Relaxed structures from a DFT study of Mn on W's site in WO3 (P21/c)

They can include metastable forms and reference structures, such as a clean host or a free molecule. Learned potentials proposed many of the starting structures, and made any amorphous part.

A periodic cell (MnO48W15, charge +1, atomic moments summing to 3.7 μB), relaxed in r2SCAN with forces of up to 0.16 eV/Å left:
64
Lattice="0 -10.3897 0 10.5708 0 0.0118 5.0934 -5.1948 7.7434" pbc="T T T"
O 9.188 -1.641 0.048
O 3.86 -6.879 0.06
O 9.283 -6.808 0.091
O 3.925 -1.596 0.052
O 1.113 -8.946 0.212
O 10.775 -9.717 0.783
O 4.992 -5.019 1.538
W 6.487 -4.021 1.612
O 8.004 -10.434 1.701
O 5.207 -10.25 1.688
W 6.553 -9.044 1.686
O 2.407 -5.346 1.747
O 7.711 -5.343 1.691
O 10.327 -4.946 1.705
W 1.236 -3.866 1.665
O 2.53 -10.469 1.789
O 10.747 -2.23 2.034
Mn 1.472 -9.07 2.112
O 5.461 -7.57 2.102
O 5.43 -2.431 2.126
W 9.055 -11.853 2.235
W 3.92 -11.72 2.223
O 8.076 -7.917 2.238
W 9.309 -6.571 2.244
W 3.865 -6.501 2.205
O 2.75 -2.747 2.211
O 10.788 -7.595 2.282
O 8.001 -2.853 2.339
O 2.835 -7.969 2.405
O 6.517 -9.427 3.813
O 6.391 -4.298 3.756
O 11.719 -4.16 3.82
O 3.946 -11.389 3.946
O 9.197 -11.407 3.932
O 11.692 -9.55 3.853
O 3.969 -6.095 3.903
O 9.189 -6.12 3.946
W 6.421 -3.882 5.441
O 7.556 -12.873 5.547
W 6.469 -9.022 5.522
O 12.884 -7.663 5.469
O 7.601 -7.614 5.53
W 11.744 -3.815 5.542
O 4.907 -13.26 5.646
O 10.19 -13.219 5.623
O 12.898 -12.821 5.556
W 11.717 -9.03 5.587
O 4.904 -8.036 5.561
O 10.2 -8.014 5.598
O 7.917 -10.264 6.024
O 13.205 -5.082 5.994
W 9.109 -11.652 6.102
W 14.426 -11.623 6.116
O 5.343 -10.599 6.073
O 10.587 -10.606 6.142
O 13.211 -10.259 6.066
W 14.41 -6.455 6.078
W 9.112 -6.403 6.089
O 5.337 -5.435 6.056
O 10.605 -5.384 6.096
O 7.883 -5.026 6.074
O 11.766 -13.961 7.703
O 6.445 -8.777 7.684
O 11.742 -8.735 7.66

A periodic cell (MnO120W39, charge +1, atomic moments summing to 2 μB), relaxed in r2SCAN with forces of up to 0.11 eV/Å left:
160
Lattice="5.0934 -10.3897 7.7434 -10.3788 -5.1948 -7.7494 5.4774 -10.3897 -7.7316" pbc="T T T"
O -4.725 -14.87 -14.744
Mn -3.4 -14.203 -13.406
O -3.73 -14.678 -11.666
O -6.25 -11.348 -11.564
O -0.976 -16.556 -11.54
O -2.568 -12.815 -9.993
O 0.027 -18.394 -9.884
O -2.572 -18.005 -9.947
W -3.735 -14.184 -9.931
W 1.535 -14.209 -9.936
O -5.251 -13.19 -9.925
O 0.022 -13.188 -9.903
O -2.222 -20.617 -9.458
O -7.514 -10.195 -9.469
O -2.231 -10.211 -9.462
W -1.049 -21.995 -9.4
W -1.064 -16.808 -9.39
O -4.842 -15.785 -9.43
O 0.455 -15.786 -9.382
O -2.232 -15.415 -9.437
W -6.355 -11.58 -9.421
W -1.04 -11.577 -9.406
O -4.829 -10.586 -9.4
O 0.476 -10.581 -9.372
O -3.748 -13.943 -7.851
O 1.553 -19.159 -7.779
O 1.526 -13.955 -7.766
O -3.747 -8.748 -7.801
O -1.095 -22.41 -7.689
O -1.168 -17.243 -7.691
O -6.455 -12.005 -7.718
O -1.158 -12.001 -7.707
O 4.144 -11.975 -7.677
O -6.482 -6.797 -7.695
O -0.037 -20.579 -6.076
W 1.481 -19.551 -6.07
O -2.699 -15.776 -6.078
O -0.147 -15.403 -6.149
W -3.842 -14.374 -6.14
W 1.348 -14.421 -6.079
O 2.838 -10.479 -6.062
O 0.074 -10.254 -6.08
O -5.338 -10.191 -6.103
W -3.873 -9.099 -6.085
W 1.469 -9.102 -6.074
O 2.636 -20.96 -6.008
O 2.561 -15.779 -6.024
O 5.188 -15.323 -6.047
O -2.616 -10.496 -6.019
O -7.917 -5.305 -5.962
O 5.647 -12.647 -5.673
O 0.353 -17.97 -5.57
O -2.343 -13.155 -5.592
O -4.936 -12.781 -5.628
O 0.334 -12.81 -5.575
W -6.433 -11.743 -5.556
O -4.944 -7.57 -5.632
O 0.372 -7.609 -5.606
O 0.451 -23.174 -5.491
W -1.059 -22.179 -5.522
O -2.332 -18.385 -5.505
O 2.973 -18.354 -5.537
W -1.187 -17.001 -5.529
W 4.133 -16.94 -5.529
W 3.979 -11.89 -5.531
W -1.199 -11.754 -5.544
O 3.009 -7.951 -5.535
O -7.634 -7.946 -5.53
O -2.325 -7.946 -5.526
W -6.53 -6.501 -5.531
W -1.186 -6.547 -5.542
O 3.101 -23.537 -5.437
O 2.937 -13.281 -5.402
O -3.879 -14.594 -4.008
O 1.371 -19.794 -3.915
O 1.297 -14.663 -3.919
O 6.643 -14.569 -3.92
O 4.101 -11.364 -3.851
O -3.916 -9.401 -3.93
O 1.42 -9.421 -3.933
O -3.895 -4.204 -3.913
O 4.176 -21.684 -3.801
O -1.218 -16.533 -3.834
O 4.089 -16.547 -3.817
O -6.442 -11.368 -3.841
O -1.225 -11.397 -3.823
O -1.163 -6.159 -3.833
W -3.945 -14.249 -2.306
O 2.506 -12.825 -2.252
W 1.344 -19.384 -2.207
W 6.642 -19.377 -2.215
O -0.188 -18.378 -2.158
O 5.113 -18.388 -2.165
O -2.793 -17.993 -2.223
O 2.512 -18.001 -2.208
O 7.81 -17.995 -2.209
W 1.336 -14.208 -2.221
W 6.636 -14.195 -2.202
O -5.457 -13.236 -2.16
O -0.19 -13.199 -2.159
O 5.113 -13.197 -2.154
W -3.924 -9.004 -2.221
W 1.364 -8.996 -2.227
O -0.164 -8 -2.183
O -2.758 -7.613 -2.213
O 2.525 -7.607 -2.226
W 1.335 -3.808 -2.221
O -0.197 -2.822 -2.161
O -2.777 -2.407 -2.178
O -2.814 -12.85 -2.093
O -5.019 -15.814 -1.757
O 8.162 -20.587 -1.703
W -1.279 -16.802 -1.655
W 4.026 -16.792 -1.664
O 5.544 -15.788 -1.671
O -2.474 -15.401 -1.684
O 2.841 -15.414 -1.711
W -1.249 -11.606 -1.651
W 4.026 -11.604 -1.68
O -5.01 -10.605 -1.686
O 0.252 -10.59 -1.689
O -2.43 -10.226 -1.716
O 2.85 -10.22 -1.718
W -1.25 -6.408 -1.663
O 0.274 -5.408 -1.673
O -2.414 -5.013 -1.716
O 0.223 -15.781 -1.649
O 1.347 -13.955 -0.059
O 1.358 -8.744 -0.065
O 1.339 -3.573 -0.059
O 6.659 -19.128 -0.042
O 3.945 -17.209 0.042
O 6.652 -13.979 -0.048
O 3.933 -12.012 0.026
O -1.333 -6.8 0.045
O -1.306 -11.987 0.065
O -4.182 -14.14 0.17
O 5.016 -10.17 1.626
W 1.307 -9.138 1.645
O 7.746 -15.769 1.713
O 2.448 -15.747 1.715
O -0.226 -15.363 1.672
O 5.043 -15.399 1.651
W 6.571 -14.413 1.656
W 1.258 -14.338 1.651
O 2.423 -10.555 1.688
O -0.257 -10.124 1.664
O 2.41 -5.338 1.717
W 1.249 -3.937 1.657
O 5.476 -12.773 2.142
O 2.806 -13.177 2.189
O 0.252 -12.721 2.155
W 3.959 -11.789 2.193
W -1.268 -11.69 2.219
O 2.765 -7.946 2.199
O 0.174 -7.546 2.152
O 6.453 -14.613 3.815
O 1.195 -9.406 3.814
O 3.899 -11.373 3.902
W 3.813 -11.611 6.066

A periodic cell (MnO120W39, charge -1, atomic moments summing to 2 μB), relaxed in r2SCAN with forces of up to 0.19 eV/Å left:
160
Lattice="5.0934 -10.3897 7.7434 -10.3788 -5.1948 -7.7494 5.4774 -10.3897 -7.7316" pbc="T T T"
Mn -3.662 -14.376 -13.779
O -3.668 -14.62 -11.681
O -1.041 -16.553 -11.573
O -6.253 -11.384 -11.569
W -3.736 -14.211 -9.989
O 0.013 -18.394 -9.907
O -2.584 -17.997 -9.937
W 1.549 -14.197 -9.938
O -5.272 -13.214 -9.94
O 0.02 -13.202 -9.91
O -2.588 -12.801 -9.933
O -7.5 -10.211 -9.464
O -2.22 -10.196 -9.45
W -1.061 -21.999 -9.399
O -2.223 -20.601 -9.442
W -1.062 -16.794 -9.412
O -4.811 -15.799 -9.424
O 0.462 -15.795 -9.431
O -2.222 -15.397 -9.444
W -6.33 -11.612 -9.425
W -1.073 -11.605 -9.411
O -4.813 -10.604 -9.423
O 1.515 -19.153 -7.783
O -3.777 -13.962 -7.801
O 1.519 -13.948 -7.783
O -3.791 -8.757 -7.805
O -1.152 -22.391 -7.687
O -1.133 -17.191 -7.7
O -6.413 -12.023 -7.716
O -1.152 -11.991 -7.7
O 4.167 -12.004 -7.678
O -6.427 -6.842 -7.713
O -0.061 -20.58 -6.062
W 1.451 -19.561 -6.073
O -0.048 -15.369 -6.05
O 5.219 -15.386 -6.053
W -3.838 -14.356 -6.097
W 1.454 -14.321 -6.064
O -5.369 -10.202 -6.077
W 1.457 -9.161 -6.076
W -3.916 -9.103 -6.08
O -7.977 -5.414 -6.065
O -5.33 -5.009 -6.075
O 2.61 -20.966 -6.044
O -2.657 -15.742 -6.042
O 2.626 -15.722 -6.019
O -2.667 -10.505 -6.009
O 2.658 -10.526 -6.05
O -0.046 -10.189 -6.047
O 5.288 -10.172 -6.003
O 2.937 -23.626 -5.566
O 0.359 -23.222 -5.601
O 0.36 -17.974 -5.57
O -2.347 -13.145 -5.556
O -4.923 -12.785 -5.576
O 0.321 -12.765 -5.572
O 5.654 -12.801 -5.553
O -4.966 -7.586 -5.609
O 0.351 -7.587 -5.561
W -6.581 -6.507 -5.569
W -1.102 -22.201 -5.54
O -2.321 -18.339 -5.549
O 2.953 -18.348 -5.544
W -1.155 -16.95 -5.533
W 4.124 -16.954 -5.521
O 2.962 -13.107 -5.546
W -6.459 -11.793 -5.539
W -1.21 -11.727 -5.527
W 4.175 -11.727 -5.525
O -7.606 -8.023 -5.536
O 2.945 -7.953 -5.538
O -2.35 -7.936 -5.537
W -1.17 -6.572 -5.523
O 1.4 -19.806 -3.916
O -3.886 -14.603 -3.892
O 1.403 -14.586 -3.905
O 6.676 -14.629 -3.897
O -3.911 -9.407 -3.913
O 1.402 -9.419 -3.906
O -3.877 -4.217 -3.915
O 4.041 -21.799 -3.827
O 4.087 -16.553 -3.808
O -1.194 -16.544 -3.821
O -6.481 -11.392 -3.823
O -1.235 -11.369 -3.801
O 4.107 -11.35 -3.805
O -1.197 -6.158 -3.813
W 1.358 -19.392 -2.206
W 6.632 -19.397 -2.198
O -0.178 -18.397 -2.194
O 5.109 -18.393 -2.171
O -2.772 -17.993 -2.207
O 2.507 -17.989 -2.193
O 7.799 -18.006 -2.181
W -3.923 -14.229 -2.185
W 1.355 -14.186 -2.196
W 6.639 -14.201 -2.192
O -0.182 -13.201 -2.168
O 5.107 -13.204 -2.162
O 2.51 -12.79 -2.178
W -3.936 -9.001 -2.208
W 1.356 -9.002 -2.199
O -0.176 -8.006 -2.174
O -2.773 -7.609 -2.196
O 2.507 -7.605 -2.192
W 1.366 -3.811 -2.206
O -0.165 -2.808 -2.158
O -2.765 -2.412 -2.187
O -5.454 -13.223 -2.113
O -2.788 -12.814 -2.122
O 5.551 -20.995 -1.691
O 8.157 -20.6 -1.677
W -1.239 -16.804 -1.669
W 4.03 -16.793 -1.653
O 0.277 -15.795 -1.667
O 5.553 -15.796 -1.655
O -2.406 -15.405 -1.685
O 2.87 -15.395 -1.686
W -1.254 -11.598 -1.656
W 4.041 -11.599 -1.651
O -5.017 -10.606 -1.679
O 0.27 -10.607 -1.674
O -2.417 -10.205 -1.687
O 2.876 -10.202 -1.685
W -1.249 -6.406 -1.661
O 0.272 -5.405 -1.672
O -2.417 -5.013 -1.692
O -5.001 -15.797 -1.635
O 6.601 -19.149 -0.045
O 6.621 -13.962 -0.044
O 1.326 -13.948 -0.045
O 1.304 -8.782 -0.044
O -1.328 -6.816 0.047
O 1.347 -3.58 -0.044
O 3.953 -17.211 0.052
O -3.957 -13.977 0.081
O -1.322 -12.017 0.054
O 3.974 -12.004 0.057
O 7.723 -15.75 1.712
O 2.445 -15.738 1.696
O 5.035 -15.379 1.682
W 1.247 -14.365 1.664
W 6.56 -14.385 1.667
O 2.428 -10.567 1.703
O -0.268 -10.22 1.694
O 5.031 -10.18 1.694
W 1.225 -9.206 1.666
O 2.412 -5.407 1.694
W 1.272 -3.988 1.665
O 2.769 -13.15 2.21
O 0.156 -12.799 2.178
O 5.457 -12.777 2.184
W -1.416 -11.847 2.196
W 3.943 -11.774 2.227
O 2.769 -7.989 2.191
O 0.158 -7.594 2.177
O 6.487 -14.604 3.828
O 1.207 -9.417 3.825
O 3.911 -11.354 3.94
W 3.842 -11.606 6.089

A periodic cell (MnO120W39, charge -3, atomic moments summing to 3.8 μB), relaxed in r2SCAN with forces of up to 0.14 eV/Å left:
160
Lattice="5.0934 -10.3897 7.7434 -10.3788 -5.1948 -7.7494 5.4774 -10.3897 -7.7316" pbc="T T T"
Mn -3.629 -14.337 -13.769
O -3.692 -14.591 -11.702
O -1.049 -16.558 -11.584
O -6.26 -11.42 -11.583
W -3.737 -14.275 -9.984
O 0.03 -18.382 -9.893
O -2.594 -18.003 -9.936
W 1.538 -14.27 -9.946
O -5.25 -13.204 -9.895
O 0.021 -13.202 -9.906
O -2.601 -12.814 -9.894
O -2.245 -20.594 -9.453
O -4.841 -15.792 -9.471
O 0.425 -15.793 -9.453
O -2.237 -15.404 -9.469
O -7.51 -10.22 -9.468
O -2.232 -10.214 -9.46
W -1.084 -22.054 -9.414
W -1.092 -16.862 -9.425
W -6.364 -11.677 -9.424
W -1.095 -11.672 -9.419
O -4.845 -10.6 -9.45
O 1.518 -19.161 -7.782
O 1.5 -13.972 -7.794
O -3.782 -8.773 -7.803
O -1.159 -22.395 -7.693
O -1.148 -17.18 -7.7
O -3.785 -14.019 -7.729
O 4.124 -12.05 -7.688
O -6.411 -12.026 -7.701
O -1.16 -12.002 -7.695
O -6.42 -6.866 -7.699
O 2.603 -20.987 -6.059
O -0.066 -20.595 -6.067
W 1.45 -19.574 -6.076
O 5.201 -15.394 -6.07
W 1.515 -14.28 -6.064
O 2.6 -10.571 -6.056
O -5.371 -10.198 -6.074
O 5.239 -10.211 -6.056
W 1.444 -9.174 -6.081
W -3.916 -9.09 -6.077
O -7.986 -5.419 -6.059
O -5.35 -5.007 -6.078
O -2.679 -15.762 -5.967
O 2.601 -15.772 -6.045
O -0.058 -15.378 -6.008
W -3.844 -14.37 -6.012
O -2.68 -10.527 -6.012
O -0.079 -10.17 -6.046
O 2.963 -23.621 -5.625
O 0.371 -23.225 -5.634
W -1.106 -22.217 -5.557
O -2.31 -18.336 -5.573
O 0.371 -17.994 -5.575
O 2.929 -13.144 -5.591
O 0.297 -12.772 -5.596
O 5.629 -12.821 -5.559
W 4.221 -11.653 -5.568
O 2.961 -7.988 -5.569
O -2.321 -7.947 -5.556
O -4.949 -7.589 -5.612
O 0.372 -7.573 -5.56
W -6.599 -6.507 -5.58
O 2.963 -18.386 -5.547
W 4.102 -16.961 -5.537
W -1.113 -16.916 -5.528
O -2.36 -13.153 -5.517
O -4.934 -12.776 -5.534
W -6.462 -11.782 -5.54
W -1.226 -11.727 -5.53
O -7.616 -8.033 -5.545
W -1.151 -6.561 -5.537
O 1.402 -19.828 -3.93
O 1.409 -14.605 -3.908
O 6.666 -14.644 -3.912
O -3.905 -9.414 -3.921
O 1.404 -9.416 -3.925
O -3.891 -4.239 -3.936
O 4.018 -21.817 -3.837
O -1.174 -16.582 -3.804
O 4.06 -16.562 -3.826
O -3.89 -14.587 -3.784
O -6.524 -11.365 -3.832
O -1.224 -11.356 -3.81
O 4.082 -11.361 -3.835
O -1.206 -6.152 -3.827
W 1.354 -19.465 -2.207
W 6.637 -19.458 -2.197
O -0.152 -18.401 -2.179
O 5.123 -18.384 -2.173
O -2.774 -18.008 -2.187
O 2.509 -18.01 -2.182
O 7.782 -18.004 -2.166
W 1.354 -14.255 -2.191
W 6.641 -14.271 -2.196
O -0.157 -13.186 -2.171
O 5.122 -13.191 -2.155
O 2.51 -12.805 -2.16
W -3.929 -9.06 -2.205
W 1.354 -9.074 -2.203
O -0.151 -7.984 -2.179
O -2.775 -7.612 -2.197
O 2.513 -7.614 -2.171
W 1.364 -3.868 -2.203
O -0.16 -2.813 -2.166
O -2.795 -2.436 -2.193
O -5.464 -13.175 -2.124
O -2.775 -12.785 -2.114
W -3.936 -14.247 -2.029
O 5.513 -20.986 -1.719
O 8.128 -20.615 -1.693
W -1.262 -16.86 -1.669
W 4.005 -16.862 -1.668
O -5.073 -15.816 -1.672
O 0.256 -15.791 -1.679
O 5.517 -15.786 -1.688
O -2.393 -15.427 -1.682
O 2.86 -15.411 -1.694
W -1.282 -11.659 -1.676
W 4.016 -11.665 -1.678
O -5.054 -10.581 -1.701
O 0.25 -10.579 -1.708
O -2.423 -10.199 -1.697
O 2.87 -10.207 -1.717
W -1.271 -6.465 -1.678
O 0.242 -5.394 -1.69
O -2.433 -5.025 -1.706
O 6.583 -19.168 -0.051
O -3.959 -14.035 -0.021
O 1.312 -13.958 -0.049
O 6.624 -13.963 -0.043
O -1.291 -12.006 0.047
O 1.305 -8.783 -0.048
O -1.336 -6.838 0.037
O 1.331 -3.585 -0.049
O 3.969 -17.223 0.051
O 3.979 -11.985 0.051
O 2.436 -15.754 1.677
O 7.726 -15.766 1.708
O 5.047 -15.368 1.689
W 1.244 -14.377 1.659
W 6.593 -14.367 1.67
O 2.404 -10.579 1.694
O -0.282 -10.196 1.697
W 1.226 -9.197 1.662
O 2.395 -5.412 1.677
W 1.253 -3.995 1.658
O 4.999 -10.174 1.766
O 2.769 -13.176 2.176
O 0.172 -12.791 2.175
O 5.453 -12.776 2.189
W -1.398 -11.839 2.18
W 3.934 -11.783 2.219
O 2.767 -7.989 2.185
O 0.155 -7.586 2.165
O 6.503 -14.615 3.822
O 1.209 -9.42 3.813
O 3.853 -11.393 3.932
W 3.809 -11.675 6.071

A periodic cell (MnO120W39, charge -2, atomic moments summing to 2.9 μB), relaxed in r2SCAN with forces of up to 0.11 eV/Å left:
160
Lattice="5.0934 -10.3897 7.7434 -10.3788 -5.1948 -7.7494 5.4774 -10.3897 -7.7316" pbc="T T T"
Mn -3.62 -14.306 -13.758
O -3.691 -14.561 -11.693
O -1.036 -16.549 -11.567
O -6.257 -11.422 -11.563
W -3.751 -14.214 -9.98
O -0.007 -18.404 -9.887
O -2.603 -17.98 -9.929
W 1.528 -14.197 -9.935
O -5.289 -13.231 -9.892
O -0.014 -13.227 -9.897
O -2.616 -12.793 -9.895
O -4.799 -15.817 -9.463
O -2.216 -15.378 -9.463
O -2.211 -10.188 -9.452
W -1.066 -21.984 -9.398
O -2.222 -20.575 -9.439
W -1.069 -16.79 -9.412
O 0.473 -15.818 -9.438
W -6.34 -11.609 -9.409
W -1.083 -11.606 -9.406
O -4.803 -10.624 -9.432
O -7.488 -10.2 -9.448
O 1.517 -19.16 -7.777
O 1.5 -13.976 -7.789
O -3.775 -8.775 -7.794
O -1.149 -22.371 -7.686
O -1.139 -17.153 -7.696
O -3.786 -14.015 -7.731
O -6.406 -12.005 -7.695
O -1.171 -11.983 -7.692
O 4.132 -12.019 -7.679
O -6.417 -6.832 -7.691
W 1.45 -19.57 -6.065
W 1.524 -14.259 -6.051
O -5.36 -10.193 -6.058
W 1.444 -9.175 -6.072
W -3.916 -9.077 -6.063
O -5.34 -5 -6.064
O 2.602 -20.98 -6.039
O -0.063 -20.587 -6.049
O -2.687 -15.762 -5.958
O 2.596 -15.769 -6.021
O -0.062 -15.374 -5.987
O 5.201 -15.38 -6.045
W -3.842 -14.37 -6.014
O 2.604 -10.568 -6.037
O -2.673 -10.524 -5.984
O -0.072 -10.17 -6.033
O 5.245 -10.196 -6.03
O -7.977 -5.393 -6.035
O 2.963 -23.605 -5.623
O 0.379 -23.209 -5.627
O -2.307 -18.329 -5.576
O 0.373 -17.987 -5.568
O 2.933 -13.141 -5.592
O 0.295 -12.773 -5.606
O 5.633 -12.808 -5.553
W 4.236 -11.632 -5.558
O 2.974 -7.99 -5.566
O -2.309 -7.94 -5.554
O -4.946 -7.581 -5.608
O 0.385 -7.568 -5.561
W -6.602 -6.489 -5.568
W -1.109 -22.213 -5.542
O 2.969 -18.384 -5.539
W 4.097 -16.954 -5.525
W -1.099 -16.899 -5.517
O -2.361 -13.154 -5.505
O -4.933 -12.773 -5.531
W -6.455 -11.78 -5.528
W -1.236 -11.724 -5.522
O -7.619 -8.01 -5.539
W -1.137 -6.555 -5.524
O 1.402 -19.801 -3.909
O 1.41 -14.575 -3.894
O 6.674 -14.615 -3.896
O -3.902 -9.385 -3.906
O 1.406 -9.391 -3.91
O -3.891 -4.206 -3.919
O 4.032 -21.816 -3.818
O -1.169 -16.582 -3.787
O 4.068 -16.566 -3.808
O -3.889 -14.568 -3.765
O -6.511 -11.363 -3.817
O -1.209 -11.362 -3.798
O 4.091 -11.357 -3.818
O -1.191 -6.163 -3.807
W 1.347 -19.393 -2.196
W 6.626 -19.392 -2.186
O -0.189 -18.425 -2.159
O 5.087 -18.412 -2.159
O -2.786 -17.98 -2.17
O 2.493 -17.98 -2.172
O 7.769 -17.983 -2.156
W 1.343 -14.189 -2.184
W 6.632 -14.199 -2.188
O -0.188 -13.207 -2.154
O 2.499 -12.78 -2.158
W -3.94 -8.989 -2.197
W 1.341 -8.999 -2.196
O -0.193 -8.013 -2.167
O -2.797 -7.582 -2.186
O 2.494 -7.593 -2.162
W 1.357 -3.799 -2.19
O -0.188 -2.832 -2.157
O -2.806 -2.409 -2.179
O -5.498 -13.191 -2.121
O 5.092 -13.216 -2.147
O -2.782 -12.752 -2.108
W -3.945 -14.166 -2.026
O 5.551 -21.014 -1.699
O 8.153 -20.589 -1.683
W -1.245 -16.789 -1.654
W 4.026 -16.792 -1.653
O 0.302 -15.813 -1.669
O 5.565 -15.813 -1.68
O -2.371 -15.392 -1.666
O 2.888 -15.383 -1.682
W -1.263 -11.585 -1.662
W 4.026 -11.597 -1.665
O -5.011 -10.601 -1.684
O 0.293 -10.609 -1.702
O -2.396 -10.166 -1.688
O 2.892 -10.182 -1.702
W -1.254 -6.394 -1.662
O 0.283 -5.417 -1.67
O -2.407 -4.995 -1.696
O -5.026 -15.828 -1.649
O 6.585 -19.174 -0.047
O -3.963 -14.012 -0.012
O 1.322 -13.962 -0.042
O 6.629 -13.972 -0.035
O 1.297 -8.793 -0.044
O -1.339 -6.812 0.044
O 1.327 -3.586 -0.044
O 3.977 -17.191 0.058
O -1.291 -11.968 0.053
O 3.977 -11.961 0.055
O 7.731 -15.767 1.731
O 2.444 -15.745 1.704
O 5.057 -15.36 1.721
W 1.252 -14.372 1.671
W 6.609 -14.357 1.686
O 2.4 -10.568 1.722
O -0.288 -10.185 1.718
W 1.223 -9.188 1.675
O 2.404 -5.394 1.699
W 1.255 -3.989 1.669
O 4.995 -10.162 1.774
O 2.77 -13.161 2.185
O 0.17 -12.783 2.171
O 5.454 -12.769 2.19
W -1.393 -11.827 2.192
W 3.94 -11.774 2.233
O 2.763 -7.974 2.188
O 0.155 -7.573 2.162
O 6.513 -14.59 3.844
O 1.202 -9.392 3.83
O 3.871 -11.39 3.95
W 3.834 -11.602 6.086

A periodic cell (MnO120W39, atomic moments summing to 1 μB), relaxed in r2SCAN with forces of up to 0.22 eV/Å left:
160
Lattice="5.0934 -10.3897 7.7434 -10.3788 -5.1948 -7.7494 5.4774 -10.3897 -7.7316" pbc="T T T"
O -5.042 -15.284 -13.754
Mn -3.681 -14.304 -13.812
O -3.706 -14.585 -11.673
O -1.046 -16.517 -11.567
O -6.256 -11.372 -11.575
W -3.755 -14.186 -9.983
O -0.01 -18.376 -9.912
O -2.601 -17.979 -9.933
W 1.528 -14.181 -9.935
O -5.293 -13.191 -9.919
O 0.002 -13.184 -9.898
O -2.599 -12.781 -9.944
O -2.237 -20.59 -9.455
O -7.518 -10.194 -9.48
O -2.241 -10.177 -9.456
W -1.079 -21.98 -9.403
W -1.082 -16.781 -9.397
O -4.838 -15.78 -9.417
O 0.445 -15.779 -9.418
O -2.242 -15.386 -9.439
W -6.354 -11.592 -9.414
W -1.091 -11.587 -9.412
O -4.836 -10.585 -9.413
O 1.497 -19.136 -7.784
O -3.775 -13.935 -7.815
O 1.508 -13.946 -7.782
O -3.788 -8.745 -7.788
O -1.149 -22.381 -7.687
O -1.155 -17.199 -7.692
O -6.448 -11.992 -7.704
O -1.18 -11.975 -7.701
O 4.157 -11.948 -7.665
O -6.481 -6.781 -7.699
O -0.074 -20.57 -6.064
W 1.436 -19.541 -6.075
O -2.688 -15.754 -6.068
O -0.095 -15.371 -6.082
W -3.854 -14.357 -6.121
W 1.372 -14.312 -6.066
O -5.355 -10.194 -6.075
O -0.026 -10.201 -6.059
W -3.945 -9.06 -6.064
W 1.439 -9.148 -6.076
O 2.592 -20.944 -6.037
O 2.601 -15.704 -5.993
O 5.211 -15.359 -6.05
O -2.66 -10.511 -5.991
O 2.695 -10.493 -6.042
O -8.02 -5.322 -6.001
O 0.376 -23.213 -5.598
O 0.334 -17.96 -5.567
O -4.936 -12.778 -5.593
O 0.325 -12.76 -5.602
O 5.654 -12.744 -5.585
O -4.98 -7.558 -5.616
O 0.349 -7.579 -5.575
W -6.596 -6.459 -5.559
O 2.906 -23.59 -5.528
W -1.135 -22.171 -5.543
O -2.347 -18.344 -5.527
O 2.928 -18.331 -5.54
W -1.191 -16.958 -5.529
W 4.08 -16.921 -5.525
O -2.349 -13.167 -5.548
O 2.962 -13.122 -5.514
W -6.471 -11.788 -5.539
W 4.113 -11.759 -5.523
W -1.266 -11.71 -5.538
O -7.627 -7.956 -5.541
O -2.347 -7.942 -5.534
O 2.949 -7.936 -5.533
W -1.181 -6.565 -5.529
O -3.925 -14.624 -3.952
O 1.365 -19.776 -3.912
O 1.352 -14.581 -3.91
O 6.655 -14.584 -3.906
O -3.928 -9.383 -3.92
O 1.383 -9.402 -3.911
O -3.908 -4.189 -3.915
O 4.048 -21.765 -3.826
O -1.225 -16.525 -3.821
O 4.073 -16.543 -3.808
O -6.481 -11.389 -3.822
O -1.231 -11.37 -3.812
O 4.103 -11.332 -3.815
O -1.201 -6.152 -3.821
W -3.942 -14.222 -2.26
W 1.338 -19.375 -2.202
W 6.608 -19.379 -2.202
O -0.205 -18.377 -2.153
O 5.086 -18.38 -2.159
O -2.798 -17.975 -2.207
O 2.483 -17.971 -2.191
O 7.784 -17.993 -2.181
W 1.336 -14.171 -2.202
W 6.616 -14.179 -2.196
O 5.09 -13.186 -2.155
O -2.807 -12.809 -2.185
O 2.494 -12.778 -2.209
W -3.957 -8.982 -2.211
W 1.333 -8.983 -2.203
O -0.202 -7.995 -2.169
O -2.796 -7.59 -2.196
O 2.485 -7.588 -2.193
W 1.338 -3.796 -2.205
O -2.782 -2.391 -2.172
O -5.458 -13.212 -2.12
O -0.199 -13.191 -2.149
O -0.19 -2.793 -2.136
O 5.536 -20.979 -1.682
O 8.143 -20.581 -1.697
W -1.269 -16.786 -1.666
W 4.012 -16.775 -1.655
O 0.243 -15.779 -1.667
O 5.538 -15.78 -1.666
O -2.448 -15.373 -1.683
O 2.848 -15.381 -1.694
W -1.28 -11.588 -1.662
W 4.016 -11.576 -1.655
O -5.036 -10.588 -1.684
O 0.238 -10.593 -1.674
O -2.446 -10.197 -1.706
O 2.849 -10.187 -1.696
W -1.27 -6.389 -1.662
O 0.257 -5.395 -1.674
O -2.429 -4.993 -1.712
O -5.016 -15.767 -1.648
O 6.599 -19.143 -0.043
O 6.617 -13.961 -0.043
O 1.327 -13.94 -0.046
O -1.379 -12.009 0.047
O 3.921 -11.992 0.049
O 1.291 -8.771 -0.049
O -1.361 -6.784 0.047
O 1.338 -3.574 -0.05
O 3.935 -17.192 0.051
O -3.9 -13.926 0.117
O 2.423 -15.734 1.711
O 7.709 -15.743 1.728
O -0.261 -15.375 1.661
O 5.014 -15.373 1.666
W 6.528 -14.37 1.668
W 1.242 -14.346 1.663
O 2.406 -10.538 1.726
O -0.292 -10.205 1.673
O 5.007 -10.169 1.654
W 1.189 -9.175 1.663
O 2.423 -5.355 1.716
W 1.254 -3.965 1.663
O 5.431 -12.763 2.149
O 2.744 -13.136 2.212
O 0.13 -12.787 2.157
W -1.427 -11.82 2.2
W 3.914 -11.748 2.215
O 2.74 -7.959 2.194
O 0.125 -7.574 2.151
O 6.443 -14.582 3.826
O 1.166 -9.389 3.82
O 3.911 -11.349 3.932
W 3.823 -11.583 6.087
